Simulation summary

TaWSSe$_{3}$ in P3m1, No. 156 by optB88-vdW → mean atomic volume 21.4 A^3/atom
Na$_{2}$SiSeO$_{6}$ in R3, No. 146 by PBEsol → mean atomic volume 10.7 A^3/atom
Ga$_{3}$AlNSb$_{2}$As in Pm, No. 6 by r2SCAN → mean atomic volume 21.8 A^3/atom
strontium sulfide (SrS) in R3m, No. 160 by MS1 → mean atomic volume 28.2 A^3/atom [experiment: SrS (Fm-3m): volume 27.14 Å³/atom (diffraction)]
zinc-blende CdS in F-43m by r2SCAN → mean atomic volume 25.4 A^3/atom [experiment: volume 24.81 Å³/atom (diffraction)]
intermetallic RhAu$_{2}$Zn$_{3}$ in P4/mmm, No. 123 by MACE-MPA-0 (machine-learned potential) → mean atomic volume 15.4 A^3/atom
palladium gallium selenide (Pd$_{5}$GaSe) in P4/mmm, No. 123 by PET-MAD-S 1.6 (machine-learned potential) → mean atomic volume 15.9 A^3/atom
intermetallic LaYPdGa in Amm2, No. 38 by r2SCAN+SOC → mean atomic volume 25.1 A^3/atom
HfSnO4 in Cmmm, -0.75% biaxial strain in the (100) plane by PBEsol → mean atomic volume 12.2 A^3/atom
Ba2PtCuSb2 in P-6m2 by LDA → mean atomic volume 27.7 A^3/atom
intermetallic W$_{2}$MnRu in Fm-3m, No. 225 by LDA → mean atomic volume 13.7 A^3/atom
intermetallic Au$_{2}$AgZn in P4/mmm, No. 123, at 12 GPa by MS-B86bl → mean atomic volume 15.1 A^3/atom
MgSnF6 in C2/m by SevenNet-0 (machine-learned potential) → mean atomic volume 15.3 A^3/atom
Sr2Mg2Ag2Si3Ge in C2 by HSE03 → mean atomic volume 21.5 A^3/atom
Cd3ZnSe4 in I-42m by MACE-MPA-0 (machine-learned potential) → mean atomic volume 28.5 A^3/atom
Zr5Te in C2/m by HSE06 (remark: doubtful: it relaxed to a cell whose proportions differ from the given one's by over 8%) → mean atomic volume 22.9 A^3/atom